Relaxed structures from a DFT study of Gd on Sn's site in SnO2 (P42/mnm)

They can include metastable forms and reference structures, such as a clean host or a free molecule. Learned potentials proposed many of the starting structures, and made any amorphous part.

A periodic cell (GdO48Sn23, charge +1, net moment 2 μB), relaxed in DD-RSH-CAM with forces of up to 0.14 eV/Å left:
72
Lattice="9.5187 0 0 0 9.5187 0 0 0 9.6027" pbc="T T T"
O 3.866 0.915 1.592
Sn 2.432 2.403 1.594
Sn 7.089 2.429 1.645
O 0.943 3.841 1.602
O 5.675 3.845 1.611
O 3.88 5.639 1.6
O 8.604 5.652 1.592
Sn 2.479 7.04 1.603
Sn 7.116 7.088 1.594
O 5.678 8.576 1.602
O 0.963 8.556 1.716
O 8.5 1.016 1.857
O 1.48 1.425 3.178
O 6.148 1.51 3.227
O 3.307 3.295 3.21
O 8.009 3.37 3.227
Sn 0.005 4.752 3.201
Sn 4.759 4.76 3.218
O 1.469 6.22 3.186
O 6.224 6.212 3.21
O 3.299 8.049 3.186
O 8.095 8.038 3.178
Sn 4.766 9.514 3.201
Sn 9.455 0.064 3.291
O 3.814 0.879 4.798
O 8.537 0.981 4.802
Sn 2.386 2.356 4.798
Sn 7.088 2.43 4.8
O 0.921 3.814 4.798
O 5.652 3.867 4.8
O 3.825 5.694 4.797
O 8.64 5.704 4.798
Sn 7.163 7.133 4.799
Sn 2.367 7.152 4.797
O 0.897 8.622 4.8
O 5.705 8.598 4.798
Sn 9.456 0.063 6.308
O 1.48 1.424 6.417
O 6.148 1.51 6.371
O 3.307 3.295 6.388
O 8.009 3.37 6.371
Sn 0.005 4.752 6.395
Sn 4.757 4.762 6.379
O 1.471 6.219 6.409
O 6.224 6.213 6.388
O 3.299 8.048 6.409
O 8.095 8.039 6.417
Sn 4.767 9.513 6.395
O 8.501 1.017 7.738
O 0.962 8.557 7.886
O 3.866 0.914 8.004
Sn 2.429 2.401 8.003
Sn 7.09 2.429 7.952
O 0.943 3.842 7.996
O 5.674 3.845 7.984
O 3.878 5.641 7.997
O 8.604 5.652 8.004
Sn 2.478 7.04 7.995
Sn 7.119 7.091 8.003
O 5.678 8.576 7.996
Gd 9.243 0.277 9.601
O 6.305 1.411 9.6
O 1.58 1.5 9.602
O 8.109 3.212 9.6
O 3.351 3.329 9.598
Sn 0.005 4.737 9.6
Sn 4.794 4.725 9.6
O 1.466 6.237 9.601
O 6.19 6.168 9.598
O 8.02 7.939 9.602
O 3.281 8.053 9.601
Sn 4.781 9.513 9.6
